Computed values

RbBaBeF$_{5}$ (space group P3m1, trigonal)
functional: r2SCAN, of the electrons alone, at long wavelengths
refraction index: 1.461
double refraction: 0.016

LiCuS$_{4}$ (space group P2$_{1}$/c, monoclinic)
functional: DFT-r2SCAN
total magnetic moment per atom: 0.00 μ_B/atom

CdIn$_{2}$Se$_{4}$ (space group P3m1, trigonal)
functional: HSE06+D3
ΔE$_{f}$: -0.58 eV per atom

Tl$_{4}$BaV$_{2}$O$_{8}$ (space group P4$_{2}$/mnm, tetragonal)
functional: DFT-r2SCAN
cell volume per atom: 19.7 Å^3/atom

Tl$_{2}$In$_{2}$Te$_{3}$ (space group R$\bar{3}$m, rhombohedral), element: Te
functional: DFT-r2SCAN
mean screening shift of the Te 3d5/2 core level: 0.45 eV

Mn$_{3}$GeS$_{4}$ (space group Pm$\bar{3}$m, cubic)
functional: r2SCAN+rVV10
density ρ: 4.33 g/cm^3
energy above the lowest-energy combination of other phases: 55 meV atom⁻¹
E$_{coh}$: 4.20 eV per atom

RbNa$_{2}$AuO$_{2}$ (space group Pnnm, orthorhombic), temperature: 300
functional: Boltzmann equation in PET-MAD, on a structure that the potential relaxed and DFT didn't
average phonon thermal conductivity at room temperature from Boltzmann transport with an ML potential: 2.02 W/m-K
lattice thermal conductivity along the most conductive direction at room temperature from the Boltzmann transport equation with a machine-learned potential: 2.23 W/m-K
lattice contribution to the thermal conductivity at room temperature, minimized over direction (Boltzmann equation, ML interatomic potential): 1.83 W/m-K
highest-to-lowest directional ratio of lattice thermal conductivity κ$_{l}$ at room temperature obtained by solving the BTE with a machine learning potential (MLP): 1.22
isotropic average of κ$_{l}$ at room temperature in the absence of isotopic disorder (MLFF-based Boltzmann transport calculation): 2.02 W/m-K
average phonon broadening relative to mode frequency at room temperature from the BTE with a machine-learning force field: 3.6 %

Sb2O3 (space group Pnma)
functional: DFT-HSE06
calculated smallest direct gap: 4.03 eV
lab value: Sb2O3 (Pccn): band gap = 3.32 eV (powder, UV-Vis diffuse reflectance)

BaSrYH$_{7}$ (space group Cm, monoclinic)
functional: r2SCAN+rVV10
electron density-of-states effective mass: 1.45 m0
m*$_{e}$ along the lightest axis: 0.48 m0
electron effective mass in the heaviest direction: 2.16 m0
energy of the next band above the CBM at the same k-point, relative to the CBM: 1.92 eV
hole density-of-states effective mass: 0.33 m0
effective hole mass m$_{h}$* along the direction of smallest mass: 0.30 m0

InZrCl$_{4}$F (space group C2/m, monoclinic)
functional: r2SCAN+rVV10
density ρ: 3.04 g/cm^3
energy above the lowest-energy combination of other phases: 67 meV atom⁻¹
E$_{coh}$: 4.25 eV per atom

PbZr(BO3)2 (space group R-3)
functional: DFT-r2SCAN
density ρ: 5.57 g/cm^3
energy above the lowest-energy combination of other phases: 6 meV atom⁻¹
E$_{coh}$: 6.50 eV per atom

LiMnP (space group R$\bar{3}$m, rhombohedral)
functional: DFT-r2SCAN
maximum on-site magnetic moment: 3.91 μ_B
spontaneous magnetization: 0.00 T
energy gain of the FM state over the most stable alternative spin configuration: -387 meV per magnetic atom

RaBrF (space group P4/nmm, tetragonal), temperature: 300
functional: DFT-r2SCAN
lattice thermal conductivity along the most conductive direction at room temperature (BTE, r2SCAN): 2.46 W/m-K
300 K lattice thermal conductivity (LTC) in the lowest-κ direction from r2SCAN Boltzmann transport calculations: 1.45 W/m-K
ratio of κ$_{L}$ in the most conductive direction to that in the least conductive at room temperature (Boltzmann transport, r²SCAN): 1.70
direction-averaged phonon thermal conductivity of the isotopically pure crystal at room temperature from the Boltzmann transport equation with r2SCAN: 2.13 W/m-K
r2SCAN BTE mode-averaged phonon linewidth normalized by frequency at room temperature: 2.2 %
ratio of coherence conductivity κ$_{c}$ to total lattice thermal conductivity κ$_{L}$ at room temperature (BTE with the r2SCAN functional): 4 %

thortveitite-type Mg$_{2}$As$_{2}$O$_{7}$
functional: DFT-r2SCAN
calculated Kane energy E$_{P}$ of the lowest direct interband transition: 2.07 eV

LiAsP2O7 (space group P21/c)
functional: DFT-r2SCAN
total magnetic moment per atom: 0.00 μ_B/atom

Nb$_{2}$CO$_{2}$ (space group P$\bar{3}$m1, trigonal)
functional: r2SCAN+rVV10
ΔE$_{f}$: -1.84 eV per atom

RhI3 (space group C2/m)
functional: r2SCAN+rVV10
total magnetic moment per atom: 0.00 μ_B/atom

BaPt2P2 (space group I4/mmm)
functional: DFT-PBEsol
cell volume per atom: 20.4 Å^3/atom

Cs$_{3}$LaI$_{4}$Br$_{2}$ (space group P2$_{1}$/c, monoclinic)
functional: DFT-r2SCAN
ε$_{∞}$: 2.97

ordered Y$_{2}$Se$_{1.5}$S$_{1.5}$ (space group R32, rhombohedral)
functional: PBEsol, fully quasi-harmonic
mean linear thermal expansion coefficient at room temperature (full QHA, PBEsol): 6.3 ×10⁻⁶ K⁻¹

LiB3 (space group I4/mcm)
functional: DFT-r2SCAN
density ρ: 1.76 g/cm^3
energy above the lowest-energy combination of other phases: -75 meV atom⁻¹
E$_{coh}$: 5.31 eV per atom

Li$_{5}$ScCl$_{8}$ (space group Cmmm, orthorhombic)
functional: DFT-r2SCAN
ε$_{∞}$: 2.91
lowest optic-mode frequency ω$_{opt}$,min: 73 cm⁻¹
highest zone-centre phonon wavenumber with the longitudinal-optical (LO) correction: 408 cm⁻¹
maximum principal refractive index n$_{max}$: 1.72
largest principal Born effective charge of Sc: 3.48 e

Hf$_{2}$Se (space group P$\bar{3}$m1, trigonal)
functional: DFT-r2SCAN
density ρ: 11.51 g/cm^3
E$_{coh}$: 5.95 eV per atom
DOS at E$_{F}$: 0.287 per eV per atom

ordered Mg$_{0.5}$Hg$_{0.5}$PS$_{3}$ (space group R3, rhombohedral)
functional: r2SCAN+rVV10, averaged at 300 K
average hole effective mass: 1.334 m0

AuSbTe (space group C2/c)
functional: DFT-r2SCAN
ΔE$_{f}$: -0.14 eV per atom

Sb$_{2}$Te$_{3}$ (space group R3m, rhombohedral)
functional: HSE06 with spin-orbit coupling
fraction of the CBM spin texture along a single axis (HSE06): 50 %
CB-edge spin splitting Δ$_{c}$ from HSE06: 102 meV
HSE06+SOC band gap: 0.19 eV
fraction of the valence-band-edge spin texture along a single axis (HSE06): 50 %
HSE06 spin splitting at the valence band maximum: 84 meV
Rashba parameter at the conduction band minimum (HSE06): 1.94 eV Å
lab value: Sb2Te3 (phase not stated): band gap = 0.3 eV (approximate value, p-type)

elpasolite Rb$_{2}$KCoF$_{6}$
functional: DFT-r2SCAN
total magnetic moment per atom: 0.00 μ_B/atom

Nd$_{2}$Ti$_{2}$O$_{5}$S$_{2}$ (space group I4/mmm, tetragonal)
functional: DFT-HSE06
remark: 4f moments left out
total magnetic moment per atom: 0.00 μ_B/atom

Li$_{2}$HfN$_{2}$ (space group P$\bar{3}$m1, trigonal)
functional: DFT-r2SCAN
electron density-of-states effective mass: 2.81 m0
m*$_{e}$ along the lightest axis: 0.52 m0
electron effective mass in the heaviest direction: 4.26 m0
energy of the next band above the CBM at the same k-point, relative to the CBM: 2.89 eV
hole density-of-states effective mass: 1.39 m0
effective hole mass m$_{h}$* along the direction of smallest mass: 0.42 m0

ThMn2SiAs4 (space group I-42m)
functional: DFT-r2SCAN
cell volume per atom: 21.9 Å^3/atom

RhBi$_{2}$ (space group Pa$\bar{3}$, cubic)
functional: DFT-r2SCAN
ΔE$_{f}$: -0.11 eV per atom

BaRh$_{2}$Al$_{9}$ (space group P6/mmm, hexagonal)
functional: phonons alone in r2SCAN, at 300 K
electron λ$_{mfp}$ (300 K, r2SCAN): 21.3 nm